First-principles data

| formula | space group | case | theory | computed band gap [eV] | experimental value |
|---|---|---|---|---|---|
| VCsN2 | #227 | - | B3LYP | 1.58 | - |
| YVO4 | I41/amd | - | DFT-LDA | 2.90 | optical gap 3.78 eV (at an unstated temperature, by optical absorption, on a single crystal) |
| AuLiTi | #107 | on the lattice of TiPdAu | DFT-LDA | 0.00 | - |
| Hg5S2SeTe2 | #12 | on the lattice of Sn5S2SeTe2 | HSE06 hybrid DFT | 0.00 | - |